cadmium zinc telluride CdZnTe₂ in I4̄2d by r2SCAN+rVV10 -> crystal density 5.77 g/cm^3, decomposition energy (negative if stable) 4 meV/atom, cohesive energy of the solid 2.53 eV atom⁻¹
calcium vanadium nitride Ca₃VN₃ in Cmcm by r2SCAN, of the electrons alone, at long wavelengths -> optical anisotropy Δn 0.904, refr. index 2.719
indium gallium phosphide In₃GaP₄ in P4̄3m by r2SCAN -> κ_ph,a (300 K, r2SCAN BTE) 49.12 W/(m·K), lattice thermal conductivity along the b axis at 300 K (BTE, r2SCAN) 49.12 W/(m·K), lattice thermal conductivity along [001] at 300 K obtained by solving the BTE with r2SCAN force constants 49.12 W/(m·K), κ-weighted median phonon MFP (r2SCAN, BTE, 300 K) 519.6 nm, average LTC at 300 K excluding isotope scattering, from r2SCAN Boltzmann transport calculations 49.91 W/(m·K), 4-phonon to total scattering rate ratio for heat-carrying modes (phonon BTE, r2SCAN, 300 K) 26.2 %
VSbO₅ in Cc by r2SCAN (remark: without LO-TO splitting) -> highest Γ-point phonon frequency 1070 cm⁻¹
scandium sulfide Sc₆S₅ in C2/m by r2SCAN -> ΔH_f -1.93 eV atom⁻¹
Ba2CaC6O6N6 in R-3, gap: HSE06, wavelength: 193, period: 100, width: 30, height: 150 by an index that was given by hand (remark: with an index that was given by hand) -> wire grid polarizer contrast ratio at 193 nm 15.3 dB, transmission of the wire grid at 193 nm 42 %, n_film(193 nm) 2.39, extinction coefficient k of the film at 193 nm 0.48
RaTiO3 in Amm2 by DD-r2SCANH with spin-orbit coupling -> computed band gap 4.80 eV
Rb₅Sb₂As₂ in C2/m by r2SCAN -> computed band gap 0.00 eV
Ga₂SbSe₄ in P4/nnc, temperature: 900, bands: hse06, carriers: holes, doping: 19 by r2SCAN's bands fitted to HSE06's (with spin-orbit coupling) -> bandgap of the input band structure (HSE06 with SOC) 2.30 eV
PbZrO4 in P21212 by r2SCAN -> ΔH_f -2.32 eV atom⁻¹
Ge3As2O9 in P63/m by r2SCAN -> ΔH_f -1.57 eV atom⁻¹
aluminum vanadium oxide Al₂V₂O₇ in C2/c by Boltzmann equation in r2SCAN+U (remark: without scattering by spins) -> ratio of maximum to minimum directional lattice thermal conductivity at 300 K from the Boltzmann transport equation with r2SCAN+U 1.15, lattice thermal conductivity along the least conductive direction at 300 K (BTE, r2SCAN+U) 4.37 W/(m·K), average κ_lat (r2SCAN+U, 300 K) 4.79 W/(m·K)
neodymium nickel bromide NdNiBr in P3̄m1 by r2SCAN+rVV10 -> cell volume per atom 25.3 Å^3/atom
LuP₃O₉ (lutetium metaphosphate) in Cc by r2SCAN -> ε(0) 5.6
Ag₂Au₂In intermetallic in C2/c, (112) slab by r2SCAN -> surface formation energy 0.75 J/m2
Ba8Y4CuW3O24 in I4/mmm by r2SCAN+U -> net magnetization 0.00 μ_B/atom
Fe₃Se₄S₂ in Pm by r2SCAN -> κ_ph,a (300 K, r2SCAN BTE) 15.06 W/(m·K), lattice thermal conductivity along the b axis at 300 K (BTE, r2SCAN) 24.70 W/(m·K), lattice thermal conductivity along [001] at 300 K obtained by solving the BTE with r2SCAN force constants 13.52 W/(m·K), κ-weighted median phonon MFP (r2SCAN, BTE, 300 K) 56.5 nm, average LTC at 300 K excluding isotope scattering, from r2SCAN Boltzmann transport calculations 19.45 W/(m·K), four-phonon contribution to the total scattering rate of heat-carrying phonons at 300 K (r2SCAN) 2.98 %
lithium terbium selenide LiTbSe₂ in R3̄m, (0001) slab by r2SCAN (remark: 4f levels left out) -> ionization energy 4.73 eV
B19 MoPt(101) surface by r2SCAN -> WF 4.38 eV
Nb3B2 in P4/mbm by r2SCAN -> absorption length at 30.4 nm (TDDFT) 6.3 nm, absorption length at 58.4 nm (TDDFT) 8.3 nm, reflectance at a wavelength of 30.4 nm from time-dependent density functional theory 4.47 %, reflectance at a wavelength of 58.4 nm from time-dependent density functional theory 37.1 %
zirconium nitride Zr₃N₂ in R3̄c by vdW-DF-cx -> ΔH_f -1.61 eV atom⁻¹
zirconium indium nitride Zr₄InN in P2/m by r2SCAN -> bulk modulus K 122 GPa
rhenium cobalt boride ReCoB in Pnma by r2SCAN -> cell volume per atom 9.8 Å^3/atom [observed: volume 9.94 Å³/atom (diffraction)]
Tl2SiSe3 in P-1 by AMSET without the carriers' screening of phonons (r2SCAN's bands fitted to HSE06's, with spin-orbit coupling) -> maximum n-type power factor along the best axis at 900 K (AMSET) 6.9 μW/(cm K²), σ (AMSET, n_e = 10¹⁹ cm⁻³, T = 900 K) 4 S/cm, AMSET-calculated mobility at 900 K for an electron concentration of 10¹⁹ cm⁻³ 3 cm²/(V s)
AgZnInSe3 in Cm by r2SCAN+rVV10 -> bulk modulus K 58 GPa
Pd₆Cu₇ intermetallic in P6₃/mmc by r2SCAN -> bulk modulus K 172 GPa
Ta₂Ni₉Cu intermetallic in C2/m by r2SCAN -> bulk modulus K 227 GPa
platinum telluride Pt₂Te₃ in R3̄m by r2SCAN+rVV10 -> intraband plasma frequency for a-axis polarisation 2.73 eV, intraband plasma frequency for b-axis polarisation 2.73 eV, plasma frequency ω_p along c 0.99 eV, free-carrier plasma frequency along the direction where it is highest 2.73 eV
CuCdAlTe3 in Cm by HSEsol, of the electrons alone, at long wavelengths -> optical anisotropy Δn 0.054, refr. index 2.780
barium manganese telluride Ba₂MnTe₃ in Pnma by r2SCAN+rVV10 (remark: without scattering by spins) -> κ_ph,a (300 K, r2SCAN BTE) 1.18 W/(m·K), lattice thermal conductivity along the b axis at 300 K (BTE, r2SCAN) 1.86 W/(m·K), lattice thermal conductivity along [001] at 300 K obtained by solving the BTE with r2SCAN force constants 1.08 W/(m·K), average LTC at 300 K excluding isotope scattering, from r2SCAN Boltzmann transport calculations 1.39 W/(m·K), κ_L along the highest-κ direction at 300 K (r2SCAN, BTE) 1.86 W/(m·K)
RbTbSe2 in R-3m, gap: HSE06, wavelength: 354, period: 100, width: 30, height: 150 by r2SCAN with the gap of HSE06, with independent particles -> n_film(354 nm) 3.08, extinction coefficient k of the film at 354 nm 0.20
Cu2Al2Te3S in C2 by r2SCAN -> κ_ph,a (300 K, r2SCAN BTE) 7.50 W/(m·K), lattice thermal conductivity along the b axis at 300 K (BTE, r2SCAN) 6.26 W/(m·K), lattice thermal conductivity along [001] at 300 K obtained by solving the BTE with r2SCAN force constants 6.98 W/(m·K), κ-weighted median phonon MFP (r2SCAN, BTE, 300 K) 166.8 nm, average LTC at 300 K excluding isotope scattering, from r2SCAN Boltzmann transport calculations 7.05 W/(m·K), 4-phonon to total scattering rate ratio for heat-carrying modes (phonon BTE, r2SCAN, 300 K) 12.2 %